GaPO4 [Cmcm], no spin by r2SCAN meta-GGA => V/N 11.0 Å3/atom [lab value: GaPO4 (P3121): volume 12.60 Å³/atom (173 K, diffraction)]
RbLu(SO4)2 [P2/c] by r2SCAN meta-GGA => density 4.45 g/cm^3, formation energy with respect to competing phases -19 meV per atom, cohesive energy 5.06 eV/atom
Ba3RuP3 (barium ruthenium phosphide) [P1] by r2SCAN meta-GGA => formation enthalpy -1.14 eV/atom
NbCo3P2 [I4/mmm] by r2SCAN+rVV10 => net spin moment 0.00 μB per atom
CrTi3Se6S2 [P-3m1] by r2SCAN+rVV10 => formation enthalpy -1.16 eV/atom
Ba2AgO3 (barium silver oxide) [Immm] by HSE06 hybrid DFT => calculated smallest valence-to-conduction band separation at the same k-point 1.31 eV
Sr2NiGa5Si (strontium nickel gallium silicide) [Pmma] by r2SCAN meta-GGA => net spin moment 0.00 μB per atom
Ti3CTe [P4/nmm] by r2SCAN+rVV10 (remark: the magnetic order is undecided) => largest site-resolved magnetic moment 0.68 μ_B, saturation magnetization 0.18 T, magnitude of the spin polarization at the Fermi level 4 %, energy change from FM to the most stable non-FM ordering 3 meV per magnetic atom
TiGa2Sn2 [C2/m] by r2SCAN meta-GGA => V/N 20.8 Å3/atom
PdAsS [P213] by r2SCAN meta-GGA => calculated VBM–CBM gap 0.00 eV
Rh3V2O10 (rhodium vanadium oxide) [P21/c] by r2SCAN meta-GGA (remark: the magnetic order is undecided) => largest site-resolved magnetic moment 0.19 μ_B, saturation magnetization 0.06 T, energy change from FM to the most stable non-FM ordering 0.0 meV per magnetic atom
AuGe2BO6 [P-1] by r2SCAN meta-GGA => calculated VBM–CBM gap 0.00 eV
RuTaO5 [P21/c] by r2SCAN+rVV10 => formation enthalpy -2.04 eV/atom
Ni4Pd4Cu [I4/mmm] by r2SCAN meta-GGA => compression modulus 192 GPa
intermetallic MgPtSn2 [C2] by r2SCAN meta-GGA => V/N 22.1 Å3/atom
KTl3Co8S8 (potassium thallium cobalt sulfide) [P4/mmm] by r2SCAN meta-GGA => V/N 18.7 Å3/atom
BeAl3B6O13(OH)3 [R3m] by HSE06 hybrid DFT => calculated VBM–CBM gap 8.37 eV
Li2TcCl6 (lithium technetium chloride) [P-31m] by r2SCAN meta-GGA => compression modulus 31 GPa
Li2AgSnGe (lithium silver tin germanide) [Imma], no spin by r2SCAN meta-GGA => formation enthalpy -0.27 eV/atom
WFe5P3 [Amm2] by r2SCAN meta-GGA => net spin moment 1.35 μB per atom
In2GeTe4 [Cmc21] by r2SCAN+rVV10 => V/N 34.7 Å3/atom
Ba2ZrO3 (barium zirconium oxide) [Immm] by r2SCAN meta-GGA => formation enthalpy -2.88 eV/atom
Th3IrO4H5 [P4/mmm] by r2SCAN+rVV10 => V/N 11.2 Å3/atom
intermetallic ZrCo2Ag [P4/mmm] by r2SCAN meta-GGA => largest site-resolved magnetic moment 0.86 μ_B, saturation magnetization 0.17 T, magnitude of the spin polarization at the Fermi level 83 %, energy change from FM to the most stable non-FM ordering 20 meV per magnetic atom
intermetallic W3In [P4/nmm] by r2SCAN meta-GGA => formation enthalpy 0.02 eV/atom
PbGe2O6 [P-31m] by derived from AFQMC on cohesion (with the RPA's size correction) => correlation part of the cohesive energy 2.29 eV/atom
KCuS (potassium copper sulfide) [Pnma] by r2SCAN+rVV10 => modulus of rigidity 4 GPa, Young's modulus 13 GPa
GdSc3O6 [P63/m] by r2SCAN meta-GGA => formation enthalpy -3.79 eV/atom
PdVF5 (palladium vanadium fluoride) [P42/mnm] by HSE06 hybrid DFT => average altermagnetic spin splitting (HSE06) 0.030 eV
BaSO4 [P4/nmm], (211) surface by r2SCAN+rVV10 => ionisation energy 6.66 eV
Rb2MnCl4 (rubidium manganese chloride) [I4/mmm] by r2SCAN+U+rVV10 => formation enthalpy -2.03 eV/atom
Mn5O8 (manganese oxide) [C2/m] by r2SCAN+U => modulus of rigidity 60 GPa, Young's modulus 161 GPa